| Formula | Symmetry | System | Theory | Result | measured |
|---|---|---|---|---|---|
| Pd3Be | P4/mmm | - | r2SCAN | cell volume per atom 13 Å3/atom | - |
| K$_2$BrClF$_2$ | Cmcm, No. 63 | - | HSE06 | theoretical band gap E$_g$ 4.5 eV | - |
| Lu$_3$YMg$_2$B$_4$ | P$\bar{3}$m1, No. 164 | - | r2SCAN | net spin moment 0.0 μB per atom | - |
| ZrSeS$_2$ | P2$_1$/m, No. 11 | - | HSE06+D3 | theoretical band gap E$_g$ 1.6 eV | - |
| antimony sulphoiodide (SbSI) | P3m1, No. 156 | - | r²SCAN+rVV10 | density 5.03 g/cm3; energy relative to competing phases 92 meV/atom; cohesive energy of the solid 2.73 eV atom⁻¹ | SbSI (phase not stated): density = 5.2 g/cm³ (X-ray) |
| Be$_2$SiS$_4$ | I$\bar{4}$2m, No. 121 | compare: mixture | PBE against the same mixture | E(compound) − E(competing-phase mixture) in DFT-PBE 61 meV/atom | - |
| SrPbMgS$_4$ | I$\bar{4}$, No. 82 | - | r²SCAN, averaged at 300 K | mean hole effective mass m$_h$* 1.34 mₑ | - |
| NaSrBN$_2$ | Aem2, No. 39 | - | r2SCAN | density 3.20 g/cm3; energy relative to competing phases 35 meV/atom; cohesive energy of the solid 4.77 eV atom⁻¹ | - |
| La$_3$Bi$_3$Te$_2$ | I4/mmm, No. 139 | wavelength: 633, thickness: 10 | r2SCAN | lowest of the three principal plasma energies 0.78 eV; power reflection coefficient at 633 nm 36 %; −ε$_1$/ε$_2$ at 633 nm 0.00; CIE 1976 lightness (L*) 71; a* (redness/greenness) -8; b* value 5 | - |
| Li$_2$TiTeO$_6$ | Pnn2, No. 34 | - | r²SCAN+rVV10 | net spin moment 0.0 μB per atom | - |
| ScZr3Ni2 | Pmc21 | - | r2SCAN | energy relative to competing phases 10 meV/atom; N(E$_F$) 0.53 per eV per atom | - |
| Cs$_4$ThO$_4$ | C2/m, No. 12 | - | r2SCAN | density 5.87 g/cm3; cohesive energy of the solid 4.41 eV atom⁻¹ | - |
| La$_2$CCl$_2$ | R$\bar{3}$m, No. 166 | - | r²SCAN+D4 | theoretical band gap E$_g$ 0.7 eV | - |
| HfMnAs | Pnma, No. 62 | - | r2SCAN | density 10.71 g/cm3; cohesive energy of the solid 4.92 eV atom⁻¹; N(E$_F$) 0.56 per eV per atom | - |
| strontium monoxide (SrO) | P6$_3$/mmc, No. 194 | - | a calculation of effective masses (r²SCAN on HSE06's structure, without spin-orbit coupling) | mean hole effective mass m$_h$* 1.13 mₑ; electron density-of-states effective mass 0.42 mₑ; electron effective mass in the lightest direction 0.38 mₑ; maximum directional electron effective mass 0.53 mₑ; interband spacing to the next-higher band at the electron band edge 3.74 eV; hole density-of-states effective mass 2.25 mₑ | SrO (Fm-3m): electron mass = 0.77 m_e (polaron, Hall mobility) |
| C3HSe | Cmcm | - | the Bethe-Salpeter equation (on r²SCAN's bands) | Bethe-Salpeter binding energy E$_b$ of the first singlet exciton 0.385 eV; exciton singlet–triplet splitting 809.5 meV | - |
| magnesium tin nitride (MgSnN$_2$) | Pmc2$_1$, No. 26 | - | r²SCAN+rVV10 | ΔH$_f$ -0.6 eV atom⁻¹ | - |
| NaLiZn2Bi2 | P-3m1 | - | r2SCAN | density 6.60 g/cm3; energy relative to competing phases 20 meV/atom; N(E$_F$) 0.05 per eV per atom | - |
| TiSnO$_4$ | Pm, No. 6 | - | r2SCAN | ΔH$_f$ -2.6 eV atom⁻¹ | - |
| AlSBr | Pca2$_1$, No. 29 | - | HSE06 | theoretical direct gap E$_g$^dir 5.04 eV | - |
| NiBeSi | Pnma, No. 62 | - | r2SCAN | net spin moment 0.0 μB per atom | - |
| Cs$_2$LiGaF$_6$ | R3m, No. 160 | - | r2SCAN | ΔH$_f$ -3.0 eV atom⁻¹ | - |
| tetragonal lanthanum carbide | - | - | r²SCAN, at 300 K with vibrations | r2SCAN volume at 300 K including vibrational effects 17.33 Å3/atom | volume = 16.95 Å³/atom (diffraction) |
| Ba$_2$TlBi | Fm$\bar{3}$m, No. 225 | - | r2SCAN | density 7.26 g/cm3; energy relative to competing phases 188 meV/atom; cohesive energy of the solid 2.85 eV atom⁻¹; N(E$_F$) 0.87 per eV per atom | - |